{"compound": "ordered Zr0.2Ti0.4Hf0.4N", "space_group": "R3m, No. 160", "system": "on the lattice of ZrTi2Nb2N5", "method": "PBEsol", "calculated energy gap [eV]": 0.0}
{"compound": "Li2SbNbO6", "space_group": "R-3, No. 148", "method": "MACE-MPA-0 (machine-learned potential)", "mean atomic volume [Å3/atom]": 11}
{"compound": "ordered W0.5Mo0.5N", "space_group": "P3m1, No. 156", "system": "+1% biaxial strain in the (0001) plane", "method": "LDA", "density of electronic states g(E) within roughly 0.2 eV on either side of the Fermi level [states/eV per atom]": 0.343, "strain-induced change in total energy [meV atom⁻¹]": 4.551, "average in-plane stress (σxx + σyy)/2 (tensile > 0) [GPa]": 7.684}
{"compound": "Pb2SnSe3", "space_group": "Immm, No. 71", "method": "PBE", "softest optical mode frequency at q = 0 (negative if unstable) [cm^-1]": -39.74}
{"compound": "M-YTaO4", "space_group": "C2/c, No. 15", "method": "PBEsol", "remark": "without LO-TO splitting", "ω_max(Γ) [cm^-1]": 805, "observed": "highest zone-centre phonon 825 cm⁻¹ (powder, Raman at room temperature)"}
{"compound": "CrCoSi", "space_group": "Pnma", "method": "PBE", "net magnetic moment μ [μB per atom]": 0.0}
{"compound": "Ru2PbSi", "space_group": "P21, No. 4", "method": "PBEsol", "ΔHf [eV per atom]": 0.1}
{"compound": "TiNbC2", "space_group": "P-6m2, No. 187", "method": "PBE", "mean atomic volume [Å3/atom]": 11}
{"compound": "BaPbHf2O6", "space_group": "P4/mmm, No. 123", "system": "at 5 GPa", "method": "HSE06@PBE", "calculated Eg (direct) [eV]": 5.017}
{"compound": "InWO3", "space_group": "Pm-3m, No. 221", "system": "-1.5% uniaxial strain along [001]", "method": "PBEsol", "calculated energy gap [eV]": 0.0}
{"compound": "ordered Hf0.5Ti0.5O2", "space_group": "P21/m, No. 11", "system": "at 3 GPa", "method": "PBE", "a-axis length [Å]": 5.287, "unit cell dimension b [Å]": 3.379, "c-axis lattice parameter [Å]": 7.434, "crystal density [g cm⁻³]": 7.478, "⟨dNN⟩ [Å]": 1.984, "shortest O–X distance (X in the first shell) [Å]": 1.953, "observed": "Hf0.5Ti0.5O2 (Pbcn) at ambient pressure: density 7.21 g/cm³"}
{"compound": "NaZnAs", "space_group": "P4/nmm, No. 129", "system": "+1.5% biaxial strain in the (001) plane", "method": "SevenNet-l3i5 (machine-learned potential)", "strain-induced change in total energy [meV atom⁻¹]": 1.766, "average in-plane stress (σxx + σyy)/2 (tensile > 0) [GPa]": 0.895}
{"compound": "In3P2As", "space_group": "Imm2", "method": "PBE", "bulk modulus [GPa]": 54}
{"compound": "Li2NbBiO6", "space_group": "R3, No. 146", "system": "-1.5% biaxial strain in the (0001) plane, other dimensions held", "method": "PBEsol", "⟨dNN⟩ [Å]": 2.001, "shortest Bi–X distance (X in the first shell) [Å]": 2.057, "maximum distance from Bi to its first-shell neighbors [Å]": 2.197}
{"compound": "InGaO3", "space_group": "P63/mmc, No. 194", "system": "+1.6% biaxial strain in the (0001) plane, other dimensions held", "method": "PBE", "effective mass of electrons [m_0]": 0.16}
{"compound": "W6C5", "space_group": "C2/m", "method": "PBEsol", "mean atomic volume [Å3/atom]": 11}
{"compound": "Li2FeNiO4", "space_group": "I-4m2", "method": "vdW-DF-cx", "remark": "doubtful: it includes the strain energy of another functional's geometry", "ΔHf [eV per atom]": -1.6}
{"compound": "PdCo2", "space_group": "I4/mcm, No. 140", "method": "MACE-MPA-0 (machine-learned potential)", "mean atomic volume [Å3/atom]": 14}
{"compound": "ordered GaTe0.5Se0.5", "space_group": "P-6m2, No. 187", "system": "+0.8% uniaxial strain along [1-100]", "method": "PBE+D3(BJ)", "a-axis length [Å]": 3.955, "c-axis lattice parameter [Å]": 16.24, "crystal density [g cm⁻³]": 5.249, "⟨dNN⟩ [Å]": 2.513, "shortest Te–X distance (X in the first shell) [Å]": 2.642, "maximum distance from Te to its first-shell neighbors [Å]": 2.646}
{"compound": "WNb2VO8", "space_group": "Pmmm, No. 47", "method": "PBEsol", "net magnetic moment μ [μB per atom]": 0.2}
{"compound": "Ca2Ir2O5", "space_group": "P4/mmm, No. 123", "system": "on the lattice of Sr2Ir2O5", "method": "PBEsol", "density of electronic states g(E) within roughly 0.2 eV on either side of the Fermi level [states/eV per atom]": 0.913}
{"compound": "Ce2SnO6", "space_group": "P-3m1, No. 164", "method": "PBE", "remark": "doubtful", "hole eff. mass (directional harmonic avg.) [m_0]": 2.046}
{"compound": "normal spinel Fe2TiO4", "method": "PET-OMat-S (machine-learned potential)", "isotropic shear modulus μ (Hill approximation) [GPa]": 36.50, "E_Hill [GPa]": 101.5, "elastic stiffness c11 [GPa]": 195.1, "elastic stiffness c12 [GPa]": 132.5, "elastic stiffness c44 [GPa]": 40.47, "VRH Poisson's ratio": 0.390}
{"compound": "ScRuGe", "space_group": "P-62m, No. 189", "system": "-3.6% biaxial strain in the (0001) plane, other dimensions held", "method": "LAK", "density of electronic states g(E) within roughly 0.2 eV on either side of the Fermi level [states/eV per atom]": 0.246, "strain-induced change in total energy [meV atom⁻¹]": 57.78, "average in-plane stress (σxx + σyy)/2 (tensile > 0) [GPa]": -16.12}